DFT results

rhombohedral LuH<sub>2</sub>Br (R-3m) / DD-r²SCANH / theoretical E<sub>gap</sub>: 3.01 eV
SrAl2Te4 (Cccm) / DFT-PBEsol / volume: 32.1 A^3/atom
orthorhombic AlB<sub>3</sub>N<sub>2</sub>As<sub>2</sub> (Cmm2) / GFN1-xTB (tight binding) (remark: doubtful: it relaxed to a cell whose proportions differ from the given one's by over 8%) / N(E) within ~0.4 eV of E<sub>F</sub>: 0.128 states/eV per atom / highest Γ-point phonon frequency of the simulation cell: 809.5 cm⁻¹
rhombohedral NbTa<sub>3</sub>Se<sub>8</sub> (R-3m) / HSEsol (remark: doubtful: it includes the strain energy of another functional's geometry) / ΔE<sub>mix</sub> vs. R-3m TaSe<sub>2</sub> and R-3m NbSe<sub>2</sub>: -1.400 meV atom⁻¹
tetragonal Hg<sub>2</sub>Zr<sub>3</sub>Hf (P4mm), cell parameters taken from HfZr<sub>3</sub>Pt<sub>2</sub> / r²SCAN+SOC / N(E) within ~0.2 eV of E<sub>F</sub>: 0.823 states/eV per atom
cubic YLiRb<sub>2</sub>Cl<sub>6</sub> (Fm-3m) / DFT-HSE06 / theoretical E<sub>gap</sub>: 6.44 eV
orthorhombic W<sub>2</sub>Nb (Cmme) / rMS-RPBEl / theoretical E<sub>gap</sub>: 0.00 eV
tetragonal Ga<sub>2</sub>CS (I-42d), -1.2% biaxial strain parallel to (100) / DFT-r2SCAN / total (electronic + ionic) dielectric constant: 12.1
AlB2-type HfB<sub>2</sub> (P6/mmm), uniaxial strain ε = -1% along [1-100] / rSCAN / N(E) within ~0.2 eV of E<sub>F</sub>: 0.090 states/eV per atom / E<sub>strained</sub> − E<sub>unstrained</sub>: 1.827 meV atom⁻¹ / uniaxial stress (tension positive): -6.092 GPa
trigonal Zn<sub>2</sub>HgMgSe<sub>4</sub> (P3m1) / DFT-PBEsol / direction-averaged hole mass m<sub>h</sub> (harmonic mean): 0.178 m₀ / Hill-averaged shear modulus G<sub>H</sub>: 18.66 GPa / Young's modulus E in the Hill approximation: 50.31 GPa / elastic stiffness c11: 80.19 GPa / elastic stiffness c12: 42.49 GPa
ReB2-type RuB2 (P63/mmc) / r²SCAN+SOC / volume: 8.9 A^3/atom; vs measured: RuB2 (Pmmn): volume = 8.97 Å³/atom (diffraction)
triclinic InPS<sub>3</sub>Se (P1), +3% strain along [001], no Poisson relaxation / PBEsol+D3 / theoretical E<sub>gap</sub>: 2.03 eV
monoclinic Sn<sub>7</sub>S<sub>2</sub>Se<sub>2</sub>Te<sub>3</sub> (C2/m) / optB88-vdW / theoretical E<sub>gap</sub>: 0.00 eV
In₂GaAlP₄ (indium gallium aluminum phosphide) (Cm), under biaxial strain of -3.6% in the (100) plane, other dimensions fixed / M06 / theoretical E<sub>g</sub>^dir: 2.559 eV
hexagonal Au<sub>2</sub>Ba (P6/mmm) / DFT-r2SCAN / unit-cell parameter a: 4.836 angstrom / length of lattice vector c: 4.208 angstrom / theoretical density: 10.35 g/cm3 / average nearest-neighbour interatomic distance: 3.027 angstrom; vs measured: a = 4.804, c = 4.119 Å
tetragonal ZnRuTiHf (I4/mmm) / DFT-r2SCAN / theoretical density: 10.10 g/cm3 / average nearest-neighbour interatomic distance: 2.742 angstrom / unit-cell parameter a: 4.470 angstrom / length of lattice vector c: 12.94 angstrom / ⟨d<sub>NN</sub>⟩ (Ti site, 14-fold coordination): 2.940 angstrom
hexagonal TiSe (P-6m2), cell parameters taken from TiS / GFN1-xTB (tight binding) / N(E) within ~0.2 eV of E<sub>F</sub>: 2.080 states/eV per atom / average electron speed at the Fermi level: 0.638 10⁵ m/s
tetragonal ZnAgCa<sub>2</sub> (P4/mmm) / PET-OMat-S (machine-learned potential) / formation enthalpy: -0.27 eV atom⁻¹
rhombohedral Al<sub>3</sub>Ga<sub>3</sub>InN<sub>7</sub> (R3m) / PET-OMAD-S (machine-learned potential) / elastic stiffness c44: 77.31 GPa / VRH Poisson's ratio: 0.277 / Vickers hardness H<sub>V</sub> from an empirical formula: 13.96 GPa / polycrystalline longitudinal sound velocity: 7.615 km s⁻¹ / polycrystalline transverse sound velocity: 4.230 km s⁻¹ / Debye temperature from elastic wave velocities: 620.5 K
orthorhombic AlGa<sub>3</sub>N<sub>4</sub> (Amm2), uniaxial strain ε = +1.5% along [001] / DD-PBE0 / theoretical E<sub>g</sub>^dir: 3.575 eV; vs measured: AlGa3N4 (alloy, P63mc): band gap = 3.95 eV (film, 106 nm, 300 K, spectroscopic ellipsometry)
LaZnAl (Imm2), +2% biaxial strain in the (001) plane / r²SCAN+SOC / N(E) within ~0.2 eV of E<sub>F</sub>: 0.382 states/eV per atom / E<sub>strained</sub> − E<sub>unstrained</sub>: 6.461 meV atom⁻¹ / mean in-plane stress (negative in compression): 2.241 GPa
tetragonal SnScMg<sub>2</sub> (P4/mmm), +1.2% biaxial strain parallel to (001) / DFT-r2SCAN / out-of-plane strain normal to (001): -0.619 %
orthorhombic In<sub>3</sub>P<sub>2</sub>As (Imm2) / DFT-r2SCAN (remark: without LO-TO splitting) / highest phonon wavenumber at q = 0 (without LO–TO splitting): 326 cm⁻¹
rhombohedral BeTe (R-3m) / r²SCAN+D3(BJ) / volume: 23.4 A^3/atom
rhombohedral Al<sub>2</sub>Ga<sub>2</sub>BSb<sub>5</sub> (R3m) / PET-OMAD-S (machine-learned potential) / bulk modulus B: 55 GPa
orthorhombic VAlO<sub>4</sub> (Cmcm) / DFT-r2SCAN / formation enthalpy: -2.84 eV atom⁻¹
orthorhombic GaY<sub>3</sub>Se<sub>2</sub> (Immm) / HSE03 / lowest Γ-point phonon frequency excluding acoustic modes (imaginary reported as negative): 90.29 cm⁻¹
α-MoTe<sub>2</sub>, at a pressure of 3 GPa / HSE03 / theoretical E<sub>gap</sub>: 0.82 eV; vs measured: MoTe2 (2H, P63/mmc) at ambient pressure: band gap = 1.0 eV (bulk, indirect)
trigonal Be<sub>4</sub>Mg<sub>2</sub>S<sub>3</sub>Se<sub>3</sub> (P3m1) / vdW-DF3-opt2 / direction-averaged hole mass m<sub>h</sub> (harmonic mean): 0.547 m₀
hexagonal HfYB<sub>4</sub> (P6/mmm) / DFT-HSE06 / bulk modulus B: 212 GPa
orthorhombic MoTa<sub>3</sub> (Immm) / revTPSS / theoretical E<sub>gap</sub>: 0.00 eV
trigonal GaCuAu (P3m1) / r²SCAN-L / N(E) within ~0.2 eV of E<sub>F</sub>: 0.325 states/eV per atom / average electron speed at the Fermi level: 8.560 10⁵ m/s